Rb$_{2}$CrCl$_{5}$·H$_{2}$O (space group Pnma) was studied in r2SCAN+U (remark: without LO-TO splitting), where its highest zone-center phonon frequency equals 3523 cm⁻¹.

C14 MoBe$_{2}$ was studied in r²SCAN (remark: without LO-TO splitting), where its highest zone-center phonon frequency equals 694 cm⁻¹.

Within r²SCAN, BaF$_{4}$ (space group P2$_{1}$/m) (remark: without LO-TO splitting) is found to have a highest zone-center phonon frequency of 566 cm⁻¹.

Within r²SCAN, InGa3N4 (space group Cm) (remark: without LO-TO splitting) is found to have a highest zone-center phonon frequency of 683 cm⁻¹.

CsC4O2N2H3S (space group C2/m) was studied in r²SCAN (remark: without LO-TO splitting), where its highest zone-center phonon frequency equals 3214 cm⁻¹.

NiP$_{2}$O$_{6}$ (space group C2/c) was studied in r2SCAN+U (remark: without LO-TO splitting), where its highest zone-center phonon frequency equals 1342 cm⁻¹.

Rh$_{5}$Ge$_{3}$ (space group Pbam) was studied in r²SCAN (remark: has imaginary modes; without LO-TO splitting), where its highest zone-center phonon frequency equals 289 cm⁻¹.

Within r2SCAN+U+rVV10, monoclinic CoSeO3·H2O (space group P21/c) (remark: without LO-TO splitting) is found to have a highest zone-center phonon frequency of 3592 cm⁻¹.

HfGeSe$_{3}$ (space group Pnma) was studied in r2SCAN+rVV10 (remark: without LO-TO splitting), where its highest zone-center phonon frequency equals 240 cm⁻¹.

K$_{3}$NbS$_{4}$ (space group Pnma) was studied in r2SCAN+rVV10 (remark: without LO-TO splitting), where its highest zone-center phonon frequency equals 464 cm⁻¹.

Within r²SCAN, Sr3Lu2O6 (space group I4/mmm) (remark: has imaginary modes; without LO-TO splitting) is found to have a highest zone-center phonon frequency of 632 cm⁻¹.

Mn$_{5}$GaSe$_{8}$ (space group F$\bar{4}$3m) was studied in r²SCAN (remark: without LO-TO splitting), where its highest zone-center phonon frequency equals 256 cm⁻¹.

BaBi$_{2}$F$_{12}$ (space group P$\bar{1}$) was studied in r2SCAN+rVV10 (remark: without LO-TO splitting), where its highest zone-center phonon frequency equals 608 cm⁻¹.

AgInGeS4 (space group I-4) was studied in r²SCAN (remark: without LO-TO splitting), where its highest zone-center phonon frequency equals 379 cm⁻¹.

Within r2SCAN+U, Ni$_{3}$(AsO$_{4}$)$_{2}$ (space group P$\bar{1}$) (remark: without LO-TO splitting) is found to have a highest zone-center phonon frequency of 841 cm⁻¹.

Sr$_{4}$As$_{2}$O (space group I4/mmm) was studied in r2SCAN+rVV10 (remark: without LO-TO splitting), where its highest zone-center phonon frequency equals 367 cm⁻¹.

AlB2-type CrB$_{2}$ was studied in r²SCAN (remark: without LO-TO splitting), where its highest zone-center phonon frequency equals 921 cm⁻¹.

Within r²SCAN, elpasolite Rb$_{2}$NaYF$_{6}$ (space group Fm$\bar{3}$m) (remark: has imaginary modes; without LO-TO splitting) is found to have a highest zone-center phonon frequency of 500 cm⁻¹.

Sr2C3 (space group Fdd2) was studied in r²SCAN (remark: without LO-TO splitting), where its highest zone-center phonon frequency equals 1699 cm⁻¹.

Measurements on AgC2S2O6F6 (P-1) find a highest zone-centre phonon of 1278 cm⁻¹ (Raman spectroscopy). AgC$_{2}$S$_{2}$O$_{6}$F$_{6}$ (space group P$\bar{1}$) was studied in r2SCAN+rVV10 (remark: without LO-TO splitting), where its highest zone-center phonon frequency equals 1266 cm⁻¹.

Within r2SCAN+rVV10, ZnIn$_{2}$Te$_{2}$Se$_{2}$ (space group P1) (remark: without LO-TO splitting) is found to have a highest zone-center phonon frequency of 207 cm⁻¹.

Within r²SCAN, NaAlSe$_{2}$ (space group I4/mcm) (remark: without LO-TO splitting) is found to have a highest zone-center phonon frequency of 411 cm⁻¹.

Within r²SCAN, ZrFe$_{4}$Al$_{8}$ (space group I4/mmm) (remark: without LO-TO splitting) is found to have a highest zone-center phonon frequency of 420 cm⁻¹.

Within r2SCAN+rVV10, Sr3BiN (space group Pm-3m) (remark: without LO-TO splitting) is found to have a highest zone-center phonon frequency of 242 cm⁻¹.